Computed values

YBiS (space group P4/nmm) by hybrid DFT (HSE06) (remark: doubtful: it includes the strain energy of another functional's geometry) -> E_f -1.40 eV atom⁻¹
ilmenite-type LiNbO3 (space group R-3), +3.6% shear strain between [1-100] and [0001] by hybrid DFT (HSE06) -> calculated smallest valence-to-conduction band gap at the same k-point 5.594 eV, ΔE vs. the undeformed cell 0.800 meV atom⁻¹, shear stress τ 0.628 GPa [expt.: unstrained LiNbO3 (R3c): smallest direct gap 3.9 eV (single crystal, 298 K, direct transition)]
Fe₂AlB₂ (space group Cmmm, orthorhombic) by MS-PBEl -> DOS within ~0.2 eV of EF 0.205 states/eV per atom, spin polarisation of the electronic states near the Fermi level 22.61 %, largest local magnetic moment (spin contribution) 1.501 Bohr magnetons [expt.: ordered moment 1.19 μB (powder, for Fe, 2 K, saturation magnetization per Fe atom)]
Y3Pd2Zn4 (space group C2/m) by MS-B86bl -> calculated energy band gap 0.00 eV
Ta₇Pt (space group I4/mmm, tetragonal) by MACE-MPA-0 (machine-learned potential) -> lowest zone-center optical phonon frequency (negative if imaginary) 86.60 1/cm
LuSbO₄ (space group I4₁/amd, tetragonal) by hybrid DFT (HSE06) -> volume 14.3 Å^3/atom
GdNb₂Al₄ (space group I4/mmm, tetragonal) by hybrid DFT (HSE06) -> total magnetic moment per atom 1.00 μB/atom
WAlO₄ (space group C2/m, monoclinic) by r²SCAN-L (remark: doubtful) -> hole effective mass (harmonic mean over directions) 5.826 mₑ
AlPd₆Te (space group P4/mmm, tetragonal), in the ScPd₆Te lattice by PET-OMat-S (machine-learned potential) -> second-order elastic constant C44 29.83 GPa, Hill-averaged Poisson ratio 0.407, longitudinal sound velocity vl (polycrystalline) 3.962 km s⁻¹, polycrystalline transverse sound velocity 1.570 km s⁻¹, Debye temperature ΘD from the average sound velocity 207.8 K
Ti6O (space group P-31c) by PBEsol+DMFT -> calculated energy band gap 0.00 eV
La₅CoSn (space group P4/mmm, tetragonal) by DFT-PBEsol -> DOS within ~0.2 eV of EF 1.241 states/eV per atom
C₁₆H₆F₄N₂O₂ (space group P2₁/c, monoclinic), at p = 6 GPa by HISS -> calculated energy band gap 1.77 eV